DFT results

At the revPBE+D3 level, layered VLiO₂ (space group R3̄m, rhombohedral) shows a spin moment per V atom of 1.18 Bohr magnetons.

At the HSEsol level, V6O13 (space group C2/m) shows a spin moment per V atom of 0.79 Bohr magnetons and a spin moment per O atom of 0.21 Bohr magnetons.

According to r2SCAN+rVV10, VLaI₅O₁₆ (space group P2₁/c, monoclinic) has a spin moment per V atom of 0.70 Bohr magnetons.

According to r2SCAN+D3, cubic V₄GaS₈ has a spin moment per V atom of 1.15 Bohr magnetons. Experimentally, V4GaS8 (R3m) has an ordered moment of 0.3 μB (for V, the larger of two sites' moments, at 1.5 K, by neutron diffraction, on a powder).

At the B3LYP level, D022 Al₃V shows a spin moment per V atom of 0.00 Bohr magnetons.

According to PBE+U, 1T-VSe₂ has a spin moment per V atom of 1.47 Bohr magnetons.

According to optB88-vdW, V₄KO₁₀ (space group Cmcm, orthorhombic) has a spin moment per V atom of 0.20 Bohr magnetons.

At the MS2 level, corundum-type V₂O₃ (space group R3̄c, rhombohedral) shows a spin moment per V atom of 1.40 Bohr magnetons. Measurements on it find an ordered moment of 1.2 μB (for V).

At the RPBE level, Sr₂V₃O₁₈Se₅ (space group Pnma, orthorhombic) (remark: it relaxed far from the starting structure) shows a spin moment per V atom of 0.68 Bohr magnetons.

According to OFR2, hexagonal VSi₂ has a spin moment per V atom of 0.00 Bohr magnetons.

According to r2SCAN+rVV10, A15 V3Ge (space group Pm-3n) has a spin moment per V atom of 0.12 Bohr magnetons.

At the HSE06 hybrid DFT level, full-Heusler VRu₂Ge shows a spin moment per V atom of 1.10 Bohr magnetons.

According to r2SCAN with its own U and V, Magnéli phase V₄O₇ (geometry: r2SCAN+U) has a spin moment per V atom of 1.52 Bohr magnetons.

According to revTPSS, Magnéli phase V₅O₉ (space group P1̄, triclinic) has a spin moment per V atom of 1.22 Bohr magnetons.

According to r2SCAN+D3, tetragonal V₅Si₃ has a spin moment per V atom of 0.00 Bohr magnetons.

At the PBE0 level, C15 V₂Hf shows a spin moment per V atom of 1.73 Bohr magnetons.

According to AM05, VCl3 (space group R-3) (remark: it relaxed far from the starting structure) has a spin moment per V atom of 1.72 Bohr magnetons.

According to vdW-DF2, MoPt2-type Pt₂V has a spin moment per V atom of 0.00 Bohr magnetons.

According to B3LYP, A15 V3Ga (space group Pm-3n) has a spin moment per V atom of 1.70 Bohr magnetons.

According to SCAN, cubic V₃Si has a spin moment per V atom of 0.20 Bohr magnetons.

At the r2SCAN meta-GGA level, full-Heusler VRu₂Si shows a spin moment per V atom of 0.94 Bohr magnetons.

According to DFT (PBEsol), Au₂V (space group Cmcm, orthorhombic) has a spin moment per V atom of 1.67 Bohr magnetons.

According to DFT (PBE), A15 SnV₃ has a spin moment per V atom of 0.00 Bohr magnetons.

At the r2SCAN0 level, V₂CAs MAX phase shows a spin moment per V atom of 0.00 Bohr magnetons.

According to DFT-LDA, BaV6O11 (space group P63/mmc) has a spin moment per V atom of 1.00 Bohr magnetons.

According to PBE+U, MoVO₅ (space group P4/n, tetragonal) has a spin moment per V atom of 0.65 Bohr magnetons. Experiment gives it an ordered moment of 0.41 μB (for V, 2 K, neutron powder diffraction).

According to r2SCAN meta-GGA, C15 ZrV2 (space group Fd-3m) has a spin moment per V atom of 1.26 Bohr magnetons.

According to r2SCAN-L, V₅Ge₃ (space group I4/mcm, tetragonal) has a spin moment per V atom of 0.00 Bohr magnetons.

According to vdW-DF2, NaV2O4 (space group C2/c) has a spin moment per V atom of 1.16 Bohr magnetons.

According to B3LYP, V₂NaO₅ (space group Pmmn, orthorhombic) has a spin moment per V atom of 0.38 Bohr magnetons.

At the r2SCAN0 level, alpha-IrV shows a spin moment per V atom of 0.96 Bohr magnetons.

According to r2SCAN meta-GGA, Heusler Ni2VSn (space group Fm-3m) has a spin moment per V atom of 1.59 Bohr magnetons.